DFT results

At the AM05 level, theta-Al2O3 (C2/m) shows a calculated smallest direct gap of 4.829 eV. In experiments on Al2O3 (R-3c), the band gap is 9.0 eV.

At the HSE06@PBE level, the (11-20) surface of MgZnSSe (P3m1) (16.1 Å film) shows a calculated smallest direct gap of 3.126 eV.

According to HSE06@PBE, the (110) surface of anatase HfO2 (I41/amd) (4.2 Å film) has a calculated smallest direct gap of 4.457 eV. Experiment gives bulk HfO2 (phase not stated) a smallest direct gap of 5.9 eV.

According to HSE06@PBE, a nanosheet of 1T-HfS2 (N = 2 layers) has a calculated smallest direct gap of 3.041 eV.